scheelite-type barium molybdate(VI) | WC | calculated band gap: 3.86 eV; vs measured: optical gap = 4.43 eV (at an unstated temperature, by optical absorption, on a single crystal)
In2BN3 in P6_3mc | PBE+D2 | calculated band gap: 0.40 eV
Sr2ZrNbO6 in P4/mmm | optB88-vdW | calculated band gap: 0.00 eV
alpha-CsSnI3 in Pm-3m, +2% uniaxial strain along [001] | r2SCAN meta-GGA | calculated band gap: 0.48 eV